| Crystal | Symmetry | System | Theory | Remark | Result | experiment |
|---|---|---|---|---|---|---|
| cubic SrSnO3 | Pm-3m | - | rigid-ion Morse (force field) | - | cell volume per atom 13.5 Å³ per atom | SrSnO3 (Pnma): volume = 13.13 Å³/atom (diffraction) |
| hcp Hf | - | +2% uniaxial deformation along [11-20], cell otherwise fixed | PET-OMAD-S (machine-learned potential) | - | strain energy Es 4.013 meV/atom; longitudinal stress in uniaxial tension (+) or compression (−) 2.787 GPa | - |
| titanium tungsten niobium sulfide (TiW2NbS8) | P3m1 | -2% (0001) biaxial strain | DFT-PBE | - | DOS near EF (about ±0.4 eV) 0.285 states/eV per atom | - |
| Mg4SnSiO8 | P3m1 | uniaxially strained by +0.5% along [0001] | DFT-PBEsol | - | wavenumber of the lowest-lying optical phonon at the Brillouin zone centre (negative if imaginary) 96.12 cm⁻¹; average high-frequency dielectric constant 3.248; zero-frequency electronic refractive index (directional average) 1.802; refractive index difference ne − no 0.067 | - |
| Cd7S2Se5 | R3m | - | MACE-MPA-0 (machine-learned potential) | - | E_form -0.63 eV atom⁻¹ | - |
| HfZrGe2O8 | P422 | +2.4% biaxial strain in the (001) plane | HSE06@PBE | - | calculated minimum vertical band gap 5.428 eV | - |
| 4H-SiC | P63mc | initial structure: P63mc, variant 1 | DFT (LDA) | - | calculated VBM–CBM gap 2.17 eV | band gap = 3.2 eV (4H, 298 K) |
| ordered PbS0.5Se0.5 | P4/mmm | +2.4% biaxial strain in (001), no Poisson relaxation | DFT-PBE | - | average nearest-neighbour interatomic distance 3.057 Å; min. Pb–1NN distance 3.057 Å; distance from Pb to its farthest first-shell neighbor 3.133 Å | - |
| L12 NbZn3 | Pm-3m | - | DFT-PBE | - | cell volume per atom 15.3 Å³ per atom | volume = 15.22 Å³/atom (diffraction) |
| Hf3SiSe8 | C2/m | - | DFT-PBEsol | - | E_form -0.89 eV atom⁻¹ | - |
| BiSb3Te6 | - | ultrathin sheet | DFT-PBE | - | cell parameter a 4.339 Å; unit-cell parameter b 7.529 Å; average nearest-neighbour interatomic distance 3.045 Å; thickness excluding van der Waals radii 7.475 Å | - |
| AgNiSn | I4/mmm | - | DFT-r2SCAN | - | DOS near EF (about ±0.2 eV) 0.389 states/eV per atom | - |
| Sn2GeSiO8 | C2 | -1% (001) biaxial strain | DFT-PBEsol | doubtful | harmonic average of the effective mass of holes over crystal directions 6.088 m₀ | - |
| PtSSe | P-3m1 | P-3m1 site ordering, fraction of unlike pairs = 25% | r²SCAN+D3(BJ) | doubtful | DOS near EF (about ±0.4 eV) 0.152 states/eV per atom | - |
| lead germanide (PbGe3) | P63mc | - | PET-MAD-S 1.6 (machine-learned potential) | - | E_form 0.18 eV atom⁻¹ | - |
| ordered AlP0.75Sb0.25 | Amm2 | - | DFT-PBE | - | harmonic average of the effective mass of holes over crystal directions 0.263 m₀ | - |
| rubidium lithium manganese oxide (RbLi2MnO3) | Pmmn | - | DFT-r2SCAN | - | total magnetic moment per atom 0.57 Bohr magnetons per atom | - |
| MoTa2VO8 | Cm | +1% biaxial strain in the (001) plane, other dimensions held | HSEsol | - | maximum spin magnetic moment on a single atom 1.740 μB | - |
| intermetallic Al3AgSn | Cm | - | PET-OMat-S (machine-learned potential) | without LO-TO splitting | highest Γ-point phonon frequency 312 cm⁻¹ | - |
| ordered Cd0.5Mg0.5Te | P-4m2 | - | r²SCAN+SOC | doubtful: it includes the strain energy of another functional's geometry | E_form -0.80 eV atom⁻¹ | - |
| TaTi5C4Si2 | P-3m1 | - | LAK | - | DOS near EF (about ±0.4 eV) 0.284 states/eV per atom | - |
| rock-salt HfN | - | -1.6% (001) biaxial strain | DFT-PBE | - | ρ 14.07 g/cm3; average nearest-neighbour interatomic distance 2.231 Å; min. N–1NN distance 2.231 Å; distance from N to its farthest first-shell neighbor 2.281 Å; lattice strain perpendicular to the (001) planes 0.622 % | unstrained HfN (cubic, Fm-3m): density = 13.84 g/cm³ (theoretical) |
| Rb4PCl | P-6m2 | - | DFT-PBEsol | - | cell parameter a 5.683 Å; c 7.483 Å; ρ 3.239 g/cm3; average nearest-neighbour interatomic distance 3.334 Å | - |
| NaSbTe2 | R-3m | uniaxially strained by +2.4% along [0001] | HSE06@PBE | - | calculated minimum vertical band gap 1.554 eV | unstrained NaSbTe2 (alloy, Fm-3m): band gap = 0.47 eV |
| lithium niobium selenide (LiNbSe3) | R-3c | under 2 GPa pressure | PET-MAD-S 1.6 (machine-learned potential) | - | cell volume per atom 21.9 Å³ per atom | - |
| CrZn2Te3 | Imm2 | at 6 GPa | DFT-PBE | - | DOS near EF (about ±0.2 eV) 0.356 states/eV per atom; degree of spin polarisation around EF 100 %; maximum spin magnetic moment on a single atom 3.535 μB | - |
| lead calcium fluoride (PbCa2F6) | P-3m1 | - | PET-MAD-S 1.6 (machine-learned potential) | - | cell volume per atom 14.8 Å³ per atom | - |
| palladium sulfide (PdS2) | Pa-3 | at the lattice parameters of PdSe2 | DFT-PBEsol | - | DOS near EF (about ±0.4 eV) 0.606 states/eV per atom | - |
| NbWS3Te | Pmm2 | - | PBE+D3(BJ) | - | E_form -0.86 eV atom⁻¹ | - |
| tin arsenide (Sn3As4) | Fd-3m | - | LAK | doubtful: it includes the strain energy of another functional's geometry | E_form 0.17 eV atom⁻¹ | - |
| RuWCN | P-6m2 | under 12 GPa pressure | PET-OMat-S (machine-learned potential) | - | cell volume per atom 9.9 Å³ per atom | - |
| tantalum niobium selenide (TaNbSe5) | Cmcm | - | DFT-r2SCAN | - | DOS near EF (about ±0.4 eV) 0.488 states/eV per atom | - |